{"formula": "Ga2PAs", "sg": "R3m", "case": "neutral Ga vacancy (next to 1 As and 3 P), 32-atom cell", "xc": "WC", "calculated widest gap near the Fermi level [eV]": 0.909, "calculated gap between filled and empty levels [eV]": 0.000, "observed": "undoped Ga2PAs (alloy, F-43m): band gap 2.0 eV (300 K)"}
{"formula": "In2TeSe", "case": "P substituting for Te in a sheet, 25% P", "xc": "WC", "calculated widest gap near the Fermi level [eV]": 0.729, "calculated gap between filled and empty levels [eV]": 0.073}
{"formula": "Pb4SnSe3Te2", "sg": "No. 8", "xc": "HSE06", "calculated widest gap near the Fermi level [eV]": 0.736, "calculated gap between filled and empty levels [eV]": 0.736}
{"formula": "GeBi2Sb2Te7", "sg": "No. 156", "xc": "rVV10", "calculated widest gap near the Fermi level [eV]": 0.245, "calculated gap between filled and empty levels [eV]": 0.245}
{"formula": "ScAlN2", "sg": "No. 187", "case": "neutral Sc vacancy, supercell size: 48 atoms", "xc": "LDA", "remark": "doubtful: the moment doesn't fit the electron count, so bands are partly filled on this k-mesh", "calculated widest gap near the Fermi level [eV]": 2.122, "calculated gap between filled and empty levels [eV]": 0.000}
{"formula": "InGa4AlP6", "sg": "P3m1", "xc": "HSE06", "calculated widest gap near the Fermi level [eV]": 1.850, "calculated gap between filled and empty levels [eV]": 1.850}
{"formula": "MoSe2", "case": "sheet", "xc": "HSEsol", "calculated widest gap near the Fermi level [eV]": 2.130, "calculated gap between filled and empty levels [eV]": 2.130}
{"formula": "C", "sg": "No. 227", "case": "neutral native C interstitial, supercell size: 54 atoms", "xc": "PBE0", "calculated widest gap near the Fermi level [eV]": 2.603, "calculated gap between filled and empty levels [eV]": 2.603, "net spin moment of the cell [μB]": 2, "largest spin moment on one atom [μB]": 0.257, "observed": "undoped C (diamond, Fd-3m): band gap 5.5 eV"}